First-principles data

magnesium tungsten oxide (C2/c) by DFT (r2SCAN) -> band gap pressure coefficient -16.6 meV/GPa, calculated dE_g/d ln V 1.26 eV, calculated dE_g^dir/d ln V 1.31 eV, bulk modulus −V(∂P/∂V) 75.9 GPa [expt.: MgWO4 (wolframite, P2/c): pressure slope of the gap = 13 meV/GPa (single crystal, direct gap, approximate slope, up to 10 GPa, optical absorption), bulk modulus = 160 GPa (powder, high-pressure x-ray diffraction)]
LaMnF5 (C2/c) by r²SCAN+U -> band gap pressure coefficient -39.4 meV/GPa, calculated dE_g/d ln V 3.06 eV, calculated dE_g^dir/d ln V 1.91 eV, logarithmic volume derivative of the magnetic moment 0.03, bulk modulus −V(∂P/∂V) 77.7 GPa
BaPd2S3 (P4_12_12) by DFT (r2SCAN) -> band gap pressure coefficient 36.2 meV/GPa, calculated dE_g/d ln V -2.07 eV, bulk modulus −V(∂P/∂V) 57.2 GPa
In7Br9 (Pa-3) by r²SCAN+rVV10 -> band gap pressure coefficient -230 meV/GPa, calculated dE_g/d ln V 4.15 eV, calculated dE_g^dir/d ln V 4.15 eV, bulk modulus −V(∂P/∂V) 18.1 GPa
Sr2CoF6 (P21/c) by r²SCAN+U -> band gap pressure coefficient -8.4 meV/GPa, calculated dE_g/d ln V 0.31 eV, calculated dE_g^dir/d ln V 0.20 eV, logarithmic volume derivative of the magnetic moment -0.01, bulk modulus −V(∂P/∂V) 37.1 GPa
Rb3LaBi2S6 (C2/m) by r²SCAN+rVV10 -> band gap pressure coefficient 41.9 meV/GPa, calculated dE_g/d ln V -1.83 eV, calculated dE_g^dir/d ln V -1.86 eV, bulk modulus −V(∂P/∂V) 43.6 GPa
dithallium triselenide (C2/c) by r²SCAN+rVV10 -> band gap pressure coefficient -14.2 meV/GPa, calculated dE_g/d ln V 0.39 eV, calculated dE_g^dir/d ln V 1.33 eV, bulk modulus −V(∂P/∂V) 27.4 GPa
BaHfSe3 (P-1) by r²SCAN+rVV10 -> band gap pressure coefficient -171 meV/GPa, calculated dE_g/d ln V 6.41 eV, calculated dE_g^dir/d ln V 6.41 eV, bulk modulus −V(∂P/∂V) 37.4 GPa
calcium pyroniobate (P-1) by DFT (r2SCAN) -> band gap pressure coefficient 0.5 meV/GPa, calculated dE_g/d ln V -0.04 eV, calculated dE_g^dir/d ln V -0.20 eV, bulk modulus −V(∂P/∂V) 83.4 GPa
ScSe2 (C2/m) by DFT (r2SCAN) -> band gap pressure coefficient -43.7 meV/GPa, calculated dE_g/d ln V 1.80 eV, calculated dE_g^dir/d ln V 0.57 eV, bulk modulus −V(∂P/∂V) 41.2 GPa
Sr2AlV11O22 (Amm2) by r²SCAN+U -> band gap pressure coefficient -13.2 meV/GPa, calculated dE_g/d ln V 2.47 eV, calculated dE_g^dir/d ln V 2.49 eV, logarithmic volume derivative of the magnetic moment 0.23, bulk modulus −V(∂P/∂V) 187 GPa
Sr2(BO3)Br (P-3m1) by DFT (r2SCAN) -> band gap pressure coefficient 12.3 meV/GPa, calculated dE_g/d ln V -0.63 eV, calculated dE_g^dir/d ln V -0.63 eV, bulk modulus −V(∂P/∂V) 50.7 GPa
C14H14Cl2CuN2O2 (P-1) by r²SCAN+rVV10 -> band gap pressure coefficient -22.1 meV/GPa, calculated dE_g/d ln V 0.28 eV, calculated dE_g^dir/d ln V 0.18 eV, bulk modulus −V(∂P/∂V) 12.5 GPa
Ca2FeReO6 (P2_1/c) by r²SCAN+U -> band gap pressure coefficient -14.6 meV/GPa, calculated dE_g/d ln V 2.12 eV, calculated dE_g^dir/d ln V 1.24 eV, logarithmic volume derivative of the magnetic moment -0.11, bulk modulus −V(∂P/∂V) 146 GPa [expt.: bulk modulus = 189 GPa (powder, 295 K, synchrotron XRD in a diamond anvil cell to about 30 GPa)]
ordered In0.2Al0.8Sb (Imm2) by r²SCAN+rVV10 -> band gap pressure coefficient -19.3 meV/GPa, calculated dE_g/d ln V 1.06 eV, calculated dE_g^dir/d ln V 1.63 eV, bulk modulus −V(∂P/∂V) 54.8 GPa
NaNiIO6 (P312) by DFT (r2SCAN) -> band gap pressure coefficient 5.2 meV/GPa, calculated dE_g/d ln V -0.27 eV, calculated dE_g^dir/d ln V -0.72 eV, bulk modulus −V(∂P/∂V) 51.3 GPa
Dion–Jacobson layered perovskite potassium calcium niobate (P2_1/m) by DFT (r2SCAN) -> band gap pressure coefficient 3.9 meV/GPa, calculated dE_g/d ln V -0.29 eV, calculated dE_g^dir/d ln V -0.29 eV, bulk modulus −V(∂P/∂V) 74.3 GPa [expt.: KCa2Nb3O10 (orthorhombic): bulk modulus = 68.5 GPa (powder, nonhydrostatic compression, no pressure medium, synchrotron X-ray diffraction)]
Ba2YAuO6 (Fm-3m) by DFT (r2SCAN) -> band gap pressure coefficient 27.7 meV/GPa, calculated dE_g/d ln V -3.93 eV, calculated dE_g^dir/d ln V -3.93 eV, bulk modulus −V(∂P/∂V) 142 GPa
Gd3CuSnS7 (P6_3) by DFT (r2SCAN) -> band gap pressure coefficient 29.6 meV/GPa, calculated dE_g/d ln V -1.80 eV, calculated dE_g^dir/d ln V -1.83 eV, logarithmic volume derivative of the magnetic moment 0.02, bulk modulus −V(∂P/∂V) 60.7 GPa
Cu2ZnSnSe3S (P1) by DFT (r2SCAN) -> band gap pressure coefficient 36.7 meV/GPa, calculated dE_g/d ln V -2.46 eV, calculated dE_g^dir/d ln V -2.46 eV, bulk modulus −V(∂P/∂V) 67.0 GPa
NaCl-type neodymium mononitride by DFT (r2SCAN) (remark: 4f levels left out) -> band gap pressure coefficient -13.1 meV/GPa, calculated dE_g/d ln V 1.94 eV, calculated dE_g^dir/d ln V 3.14 eV, bulk modulus −V(∂P/∂V) 148 GPa [expt.: bulk modulus = 146 GPa (high-pressure powder X-ray diffraction)]
Cd2GeAs4 (Pnma) by DFT (r2SCAN) -> band gap pressure coefficient 79.2 meV/GPa, calculated dE_g/d ln V -3.89 eV, calculated dE_g^dir/d ln V -4.30 eV, bulk modulus −V(∂P/∂V) 49.1 GPa
LiGdPdSn (F-43m) by DFT (r2SCAN) -> band gap pressure coefficient 20.5 meV/GPa, calculated dE_g/d ln V -1.78 eV, calculated dE_g^dir/d ln V -1.63 eV, logarithmic volume derivative of the magnetic moment 0.05, bulk modulus −V(∂P/∂V) 86.7 GPa
Ge2O3 (R-3) by r²SCAN+rVV10 -> band gap pressure coefficient -149 meV/GPa, calculated dE_g/d ln V 4.27 eV, bulk modulus −V(∂P/∂V) 28.7 GPa
CaMg14FeO16 (Pmmm) by r²SCAN+U -> band gap pressure coefficient 37.4 meV/GPa, calculated dE_g/d ln V -6.03 eV, logarithmic volume derivative of the magnetic moment 0.03, bulk modulus −V(∂P/∂V) 161 GPa
ZnAlSbTe (R3m) by r²SCAN+rVV10 -> band gap pressure coefficient 58.3 meV/GPa, calculated dE_g/d ln V -3.15 eV, calculated dE_g^dir/d ln V -3.15 eV, bulk modulus −V(∂P/∂V) 53.9 GPa
RbTaSBr4 (C2) by r²SCAN+rVV10 -> band gap pressure coefficient -156 meV/GPa, calculated dE_g/d ln V 2.26 eV, calculated dE_g^dir/d ln V 1.73 eV, bulk modulus −V(∂P/∂V) 14.5 GPa
BiCuSCl2 (Cmcm) by DFT (r2SCAN) -> band gap pressure coefficient 25.1 meV/GPa, calculated dE_g/d ln V -1.04 eV, calculated dE_g^dir/d ln V -1.04 eV, bulk modulus −V(∂P/∂V) 41.3 GPa
caesium praseodymium sulfate (Pnna) by DFT (r2SCAN) (remark: 4f levels left out) -> band gap pressure coefficient 57.6 meV/GPa, calculated dE_g/d ln V -1.64 eV, calculated dE_g^dir/d ln V -1.64 eV, bulk modulus −V(∂P/∂V) 28.5 GPa
CaV2F12 (P-1) by r²SCAN+rVV10 -> band gap pressure coefficient -28.8 meV/GPa, calculated dE_g/d ln V 0.50 eV, calculated dE_g^dir/d ln V 0.58 eV, bulk modulus −V(∂P/∂V) 17.5 GPa
Hg2SiS4 (I-42m) by r²SCAN+rVV10 -> band gap pressure coefficient 112 meV/GPa, calculated dE_g/d ln V -4.29 eV, calculated dE_g^dir/d ln V -1.28 eV, bulk modulus −V(∂P/∂V) 38.1 GPa
Ba2SrV2O8 (R3m) by DFT (r2SCAN) -> band gap pressure coefficient 14.6 meV/GPa, calculated dE_g/d ln V -1.18 eV, calculated dE_g^dir/d ln V -1.10 eV, bulk modulus −V(∂P/∂V) 80.8 GPa